DFT results

tetragonal Mn₂PdGe in P4/mmm / DFT (PBEsol) / lowest zone-centre optic mode frequency (negative when imaginary): 145.9 1/cm
cubic GeF₄ (germanium tetrafluoride) in I4̄3m, 3 GPa / HSE06+D3 / lowest zone-centre optic mode frequency (negative when imaginary): 174.1 1/cm
monoclinic Sc₃Se₂Te₂ in C2/m / HSE06 hybrid DFT / lowest zone-centre optic mode frequency (negative when imaginary): 74.79 1/cm
ScTlSnBr6 in P312, +1.5% uniaxial strain along [1-100] / r2SCAN meta-GGA / E_strained − E_unstrained: 0.247 meV/atom / axial stress under uniaxial loading (tensile positive): 0.152 GPa
rhombohedral Na₂SrPbBr₆ in R3 / r2SCAN meta-GGA / atomic volume: 33.6 A^3/atom
chalcopyrite CdSnSb₂, -2.4% isotropic strain within the (100) plane / DFT (PBEsol) / atomic volume: 33.5 A^3/atom
B2 PdIn, +0.8% uniaxial deformation along [110] / r2SCAN meta-GGA / lowest zone-centre optic mode frequency (negative when imaginary): 135.4 1/cm
orthorhombic GeNb₃C₃Sn in Pmm2, (001)-plane biaxial strain: +1.5%, cell clamped out of plane / r2SCAN+rVV10 (remark: without LO-TO splitting) / highest Γ-point phonon frequency: 642 1/cm
trigonal InGa₂N₂As in P3m1, +2.4% isotropic strain within the (101̄0) plane / r2SCAN meta-GGA / cell parameter along the c axis: 9.060 Å / crystallographic density D_x: 5.912 g/cm³ / mean distance to the closest neighbouring atom: 2.059 Å / smallest first-neighbour distance of nitrogen: 1.950 Å / longest center-to-vertex distance in the N coordination polyhedron: 2.200 Å / strain perpendicular to the (101̄0) plane: -1.857 %
orthorhombic AlVO₄ (aluminum vanadate) in Cmcm / PET-MAD-S 1.6 (machine-learned potential) / VRH shear modulus G: 74.59 GPa / modulus of elasticity (Hill average): 185.6 GPa / Poisson's ratio (Voigt–Reuss–Hill average): 0.244 / polycrystalline longitudinal sound velocity: 7.779 km s⁻¹ / v_t (polycrystal): 4.527 km s⁻¹ / elastic-constant Debye temperature T_D: 676.6 K
tetragonal TiIrCo₂ in P4/mmm, constrained to the TiIrPt₂ lattice / r2SCAN meta-GGA (remark: doubtful) / calculated electronic band gap: 0.00 eV
Ba2PdCuP2 in P-6m2 / HSE06 hybrid DFT / N(E) within ~0.2 eV of E_F: 0.206 states/eV per atom
orthorhombic Ba₄SeSH₄ in Cmmm / PET-OMat-S+D3(BJ) (machine-learned potential) / atomic volume: 23.2 A^3/atom
tetragonal ordered Ti₂Ni₂InSb₀.₅P₀.₅ in I4̄ / DFT (PBEsol) / atomic volume: 16.0 A^3/atom
orthorhombic ordered Cd₀.₂₅Zn₀.₇₅Se₀.₇₅Te₀.₂₅ in Pmm2, +2.4% uniaxial deformation along [010] / HISS+SOC / calculated electronic band gap: 1.95 eV
CoIn2 in P4/mmm / AM05 / atomic volume: 18.8 A^3/atom; vs measured: CoIn2 (Fddd): volume 18.46 Å³/atom (diffraction)
monoclinic ordered WS₁.₅Te₀.₂₅Se₀.₂₅ in Cm / vdW-DF-C09 / calculated electronic band gap: 0.87 eV
monoclinic ordered Ge₀.₅Si₁.₅C₃ in Cm / r2SCAN meta-GGA / cell length a: 16.78 Å / lattice constant b: 2.825 Å / cell parameter along the c axis: 4.250 Å / crystallographic density D_x: 3.892 g/cm³ / mean distance to the closest neighbouring atom: 1.716 Å / conventional unit cell angle β: 104.1 degrees
orthorhombic HfRhNiCu in Pmmm, -1.6% isotropic strain within the (001) plane / HSE06 hybrid DFT / atomic volume: 13.7 A^3/atom
PdNiSn in P42/mmc / DFT (PBEsol) / ΔE_f: -0.26 eV/atom
orthorhombic ordered CaGa₀.₅Al₀.₅ in Cmcm / r2SCAN+D3(BJ)-ATM / ΔE_f: -0.42 eV/atom
orthorhombic BaGa₂O₄ (barium gallate) in Ama2 / r2SCAN meta-GGA / reciprocal of the direction-averaged inverse hole effective mass: 1.591 m₀ / highest phonon frequency at q = 0 for the cell used in the calculation: 804.3 1/cm
tetragonal SrAgZn in P4/nmm / DFT-LDA / calculated electronic band gap: 0.00 eV
tetragonal ordered In₀.₂Al₀.₈P in I4̄m2 / r2SCAN meta-GGA (remark: doubtful) / average electron effective mass: 0.38 m₀
orthorhombic ordered Sn₀.₅Ge₀.₂₅Si₀.₂₅O₂ in Cmm2 / HISS / calculated electronic band gap: 4.70 eV
trigonal ordered Ba₀.₅Ca₀.₅AgZn in P3̄m1 / optB88-vdW / atomic volume: 24.7 A^3/atom
TiV2MoO6 in R3 / HSE06 hybrid DFT (remark: doubtful) / max. atomic spin moment m_s: 2.286 Bohr magnetons
Zr3Te2 in I4/mmm / r2SCAN+D3(BJ) / crystallographic density D_x: 6.912 g/cm³ / mean distance to the closest neighbouring atom: 2.947 Å / cell length a: 3.748 Å / cell parameter along the c axis: 18.09 Å / Zr-site bond distance averaged over the first neighbor shell: 3.267 Å
orthorhombic VMnIrNi in Pmmm, +2% uniaxial deformation along [100], cell otherwise fixed / r2SCAN meta-GGA (remark: doubtful; without LO-TO splitting) / highest Γ-point phonon frequency: 271 1/cm
Cu4SSeTe2 in P3m1 / MACE-MPA-0 (machine-learned potential) (remark: without LO-TO splitting) / highest Γ-point phonon frequency: 252 1/cm
trigonal ordered PtS₀.₅SeTe₀.₅ in P3m1 / r2SCAN+rVV10 / N(E) within ~0.2 eV of E_F: 0.242 states/eV per atom
Mg5S4Te in I-4m2, +0.75% biaxial strain in the (001) plane / HSE06 hybrid DFT / atomic volume: 24.7 A^3/atom